First-principles data

PET-MAD-S 1.6 (machine-learned potential) run on MoSeTe (P-6m2, No. 187), As at the Se position, substitution level 1/8 (remark: doubtful: it includes the strain energy of another functional's geometry) finished: ΔE_sub = 1.0 eV
PBE+D3(BJ) run on Hf2Sn2Se3S5 (P1), N substituting for S (site 1 of 5), 1 in 10 finished: a-axis lattice constant = 3.659 Å, b-axis lattice constant = 6.363 Å, cell parameter along the c axis = 12.30 Å, mean dopant–neighbour distance over the 3 closest atoms = 2.064 Å, volume change per atom = -3.131 %
DFT-PBE run on alpha-LiAlO2 (R-3m, No. 166), neutral antisite Al on the Li sublattice, 64-atom supercell finished: mean outward NN displacement Δr around the defect = 0.107 Å, largest atomic shift in the host crystal = 0.134 Å
HSE06@PBE run on NaCl(110), film 4.0 angstroms in thickness finished: theoretical minimum vertical band gap = 5.769 eV [experimental value: bulk NaCl (Fm-3m): band gap 8.5 eV]
DFT (LDA) run on Ge4H, 2D sheet finished: ionisation energy = 4.5 eV
DFT-PBEsol run on Ta2NbSnTe4Se4, 2D sheet finished: WF = 4.9 eV
PBE0@PBE run on ZnTe(110), film 8.7 angstroms in thickness finished: theoretical minimum vertical band gap = 3.263 eV [experimental value: bulk ZnTe (F-43m): band gap 2.26 eV (bulk)]
DFT-PBEsol run on zinc-blende CuCl (F-43m), S substituting for Cl, 1 in 16 finished: ΔE_sub = 0.2 eV
DFT (LDA) run on NbWS2Se2 (Cm, No. 8), 2D sheet, layer count 4 finished: DOS near EF (about ±0.2 eV) = 0.541 states/eV per atom
hybrid DFT (HSE06) run on CdHgTe2 (P-4m2) (remark: doubtful: it includes the strain energy of another functional's geometry) finished: enthalpy of mixing ΔH_mix from the F-43m end members HgTe and CdTe = 7.121 meV per atom
DFT-PBE run on PtS(101) (P42/mmc, No. 131), film 15.3 angstroms in thickness finished: surface formation energy = 0.8 J/m^2
PBE0@PBE run on InGa2Al2As5 (Cm) finished: theoretical minimum vertical band gap = 1.807 eV
DFT-PBEsol run on BiSb3 (Fm-3m, No. 225) finished: ρ = 8.792 g/cm³, mean NN distance = 3.278 Å, a-axis lattice constant = 7.570 Å, Sb–neighbour distance averaged over the 8 closest atoms = 3.278 Å, Bi–neighbour distance averaged over the 8 closest atoms = 3.278 Å
rSCAN run on FeCo2(0001) (P-3m1, No. 164), film 18.5 angstroms in thickness finished: magnetic moment per atom = 2.1 Bohr magnetons per atom
EAM (force field) run on WMo2(0001) (P-3m1, No. 164), film 10.9 angstroms in thickness finished: surface formation energy = 2.9 J/m^2
SevenNet-0 (machine-learned potential) run on TaNbC (P2/m, No. 10), Sn at the Ta position (site 1 of 2), substitution level 1/8 finished: ΔE_sub = 2.8 eV
DFT-PBEsol run on Ge2SSe (Pmc21, No. 26), 2D sheet, layer count 2 (remark: doubtful) finished: ionisation energy = 4.6 eV [experimental value: Ge2SSe (alloy, Pnma): ionisation energy 5.6 eV (XPS)]
DFT-PBE run on LiPdAgIn(110) (F-43m, No. 216), film 6.8 angstroms in thickness (remark: doubtful: it includes the strain energy of another functional's geometry) finished: surface formation energy = 0.9 J/m^2
PBEsol+D3(BJ) run on cinnabar HgTe (P3121), (10-10) surface, 13.7 Å film finished: theoretical minimum vertical band gap = 0.795 eV [experimental value: bulk HgTe (zincblende, F-43m): band gap 0.0 eV (298 K, zero-gap, direct)]
DFT (r2SCAN) run on HfZr3O8 (I-42m, No. 121), Y at the Zr position (site 2 of 2), Y doping level: 16.7% finished: net spin magnetization integrated over the cell = 0.999 μB, maximum local spin moment = 0.118 μB
DFT-PBE run on VMoNi4(110) (C2/m, No. 12), film 4.9 angstroms in thickness finished: surface formation energy = 2.8 J/m^2
DFT-PBEsol run on Ir2Cu(101) (I4/mcm, No. 140), film 7.1 angstroms in thickness finished: WF = 4.8 eV
PET-OMAD-S (machine-learned potential) run on Ga3AlP3As (Cm, No. 8) finished: mean atomic volume = 21 Å^3/atom
RPBE run on Ta2O5 (Pbam, No. 55), neutral interstitial Ta, O-rich limit, 28-atom supercell finished: formation enthalpy = 13.8 eV